DFT results

According to HSEsol, fluorite calcium fluoride has a highest phonon at Γ with LO-TO splitting of 482 cm⁻¹ and a LO phonon at Γ of 482 cm⁻¹. Measurements on CaF2 (Fm-3m) find a zone-centre LO phonon of 473 cm⁻¹ (fluorite).

According to r2SCAN0, neodymium orthoferrite perovskite (lattice parameters and atomic positions from r2SCAN+U) (remark: 4f levels left out) has a computed least direct gap of 5.10 eV. In experiments on it, the optical gap is 2.06 eV (orthorhombic).

According to B3LYP, triclinic silver dimolybdate (remark: it relaxed far from the starting structure) has a lattice constant a of 6.104 Å, a lattice constant b of 8.139 Å, a lattice constant c of 7.761 Å, a cell angle α of 115.52 degrees, a cell angle β of 91.10 degrees and a cell angle γ of 100.96 degrees. In the lab, Ag2Mo2O7 (P-1) shows a = 6.095, b = 7.501, c = 7.681 Å (single crystal, single-crystal XRD, on the paper's own axes).

At the B3LYP level, rock-salt CsH [Fm-3m] shows an energy of formation of -0.2 eV/atom. Measurements on CsH (Fm-3m) find a formation enthalpy of -49.9 kJ/mol (NaCl type, 298 K).